Calculated properties

crystal & space group & system & theory & calculated VBM–CBM gap [eV] & expt. \\
\hline
YScIn2N4 & Pmm2 & +1.6% uniaxial strain along [100] & GW (G0W0@PBE) & 1.8 & - \\
ordered Mg0.5Zn0.5O & I-42d, #122 & +1% biaxial strain in (100), no Poisson relaxation & HSE06@PBE & 3.7 & Mg0.5Zn0.5O (alloy): band gap = 4.5 eV (film) \\
GeBi2Te4 & - & nanosheet, -1% equibiaxial in-plane strain & GGA-PBE & 0.4 & - \\
BaPbTi2O6 & I4mm, #107 & - & GW (G0W0@PBE) & 3.7 & - \\
α-cristobalite silicon dioxide & - & - & r2SCAN+D3(BJ) & 6.1 & SiO2 (P3221): optical gap = 8.5 eV (the onset of absorption, not the exciton's peak, at 80 K, by optical absorption, on a single crystal) \\
Pb2ZrTiO6 & P4/mmm & at 5 GPa & r²SCAN & 2.7 & - \\
GeHfO2S & P4/mmm & - & r²SCAN & 0.8 & - \\
WMoSi4 & P4/mmm & -1% uniaxial strain along [110] & GGA-PBEsol & 0.0 & - \\
TiW5N6 & C2/m, #12 & - & GGA-PBE & 0.0 & - \\
K2PtBr4 & P4/mmm & +0.8% biaxial strain in the (001) plane & B3LYP & 3.1 & - \\
In2SbCl & Pmn2_1, #31 & [010] axis strained uniaxially by -1% & GGA-PBEsol & 0.2 & - \\
SnWS2Se2 & P3m1, #156 & fixed SnGeS2Se2 cell & HSE03 & 0.0 & - \\
ordered BeSe0.75S0.25 & P-43m, #215 & - & PBEsol0 & 4.1 & - \\
Ca2BiTaO6 & Pmm2 & - & PBE0@PBE & 3.2 & - \\
YGaN2 & Pmc2_1, #26 & - & GGA-PBE & 1.2 & - \\
HfTiVN3 & I4mm & -1% biaxial strain in the (001) plane & GGA-PBEsol & 0.0 & - \\
Pb2Si4C3Ge3 & P3m1, #156 & fixed Sn2Si4C3Ge3 cell & PBE+SOC & 0.0 & - \\
In2GeSiO7 & Cm & +4.5% shear strain between [001] and [010] & HSE06@PBE & 4.2 & - \\
ordered In0.75Ga0.25Se & I-42m, #121 & fixed In3GaTe4 cell & HSEsol & 0.5 & - \\
Pb2STe & P3m1 & - & HSE & 1.5 & - \\
ordered CdS0.75Te0.25 & P3m1, #156 & -3.6% biaxial strain in (0001), no Poisson relaxation & DFT-LDA & 0.0 & - \\
ordered ZnGa0.5Al1.5O4 & R-3m, #166 & - & HSEsol & 5.4 & - \\
gamma-cuprous bromide & - & [110] axis strained uniaxially by +1.6% & GGA-PBE & 0.5 & unstrained CuBr (F-43m): band gap = 3.07 eV \\
wurtzite aluminum antimonide & - & - & HSE06@PBE & 1.5 & AlSb (phase not stated): band gap = 1.6 eV (indirect, conduction minimum at X) \\
BaSnO2 & P4/nmm & on the lattice of PbSnO2 & rev-vdW-DF2 & 1.1 & - \\
Ta2VNb3C6 & C2/m, #12 & - & rSCAN & 0.0 & - \\
KLaTi2O6 & Amm2, #38 & - & GGA-PBEsol & 1.9 & - \\
BN & Fm-3m & - & GW (G0W0@PBE) & 1.6 & BN (hexagonal, P63/mmc): band gap = 5.95 eV \\
CdHgSeTe & Pmm2 & +1.8% shear strain between [001] and [010] & revTPSS & 0.0 & - \\
Zn4S3Se & P3m1 & +1% uniaxial strain along [11-20] & GGA-PBEsol & 1.5 & - \\
Hf5N5O2 & C2/m, #12 & [010] axis strained uniaxially by -0.5% & SCAN & 0.0 & - \\
MoNbS4 & P-6m2, #187 & - & GFN1-xTB (tight binding) & 0.0 & - \\